Computed values

- Cd$_{6}$Se$_{5}$Te in Cm, #8, +1.5% biaxial strain in the (010) plane: PBE calculated energy band gap 0.22 eV
- ordered CdSe$_{0.2}$Te$_{0.8}$ in I4/mmm, #139, +2% uniaxial strain along [110]: SevenNet-l3i5 (machine-learned potential) atomic volume 28.1 Å^3/atom
- Pb2SSe, sheet, +1.5% biaxial strain in its plane: PBE0@PBE calculated energy band gap 2.42 eV
- Si$_{2}$GeO$_{6}$ in C222, #21: mBJ (remark: doubtful) directional harmonic mean hole mass ⟨1/m$_{h}$*⟩⁻¹ 4.103 mₑ
- trigonal Se: PBE+D3(BJ) directional harmonic mean hole mass ⟨1/m$_{h}$*⟩⁻¹ 0.233 mₑ; vs observed: hole mass = 1.4 m_e (trigonal, density-of-states)
- Bi$_{2}$MnTe$_{4}$, 2D sheet: PBE ionization energy 4.63 eV
- SnMg$_{2}$SiN$_{4}$ in I$\bar{4}$, #82: PBEsol directional harmonic mean hole mass ⟨1/m$_{h}$*⟩⁻¹ 1.062 mₑ, G$_{VRH}$ 76.63 GPa, aggregate Young's modulus Y (VRH) 196.8 GPa, c$_{11}$ 226.7 GPa, c$_{12}$ 103.3 GPa
- rock-salt CsBr in Fm$\bar{3}$m, #225, -1.5% biaxial strain in the (001) plane: r2SCAN (remark: without LO-TO splitting) highest-frequency Γ mode without LO–TO splitting 84 1/cm; vs observed: unstrained CsBr (Pm-3m): highest zone-centre phonon = 76.39 cm⁻¹ (measured phonon dispersion)
- Al$_{2}$GaLuO$_{6}$ in R3, #146: PBE m$_{e}$* 0.36 mₑ
- Sb$_{3}$InSe$_{2}$Te$_{4}$, 2D sheet, +1.5% uniaxial strain in its plane, at right angles to a shortest lattice vector, other dimensions held: HSE06@PBE calculated energy band gap 0.89 eV
- C15 Pd$_{2}$Ca in Fd$\bar{3}$m, #227: PET-OMat-S (machine-learned potential) lowest zone-center optical phonon frequency (negative if imaginary) 64.27 1/cm
- AgLuCs$_{2}$I$_{6}$ in Fm$\bar{3}$m, #225, +2.25% shear strain between [110] and [001]: MACE-MPA-0 (machine-learned potential) elastic strain energy 0.463 meV atom⁻¹, tangential stress 0.149 GPa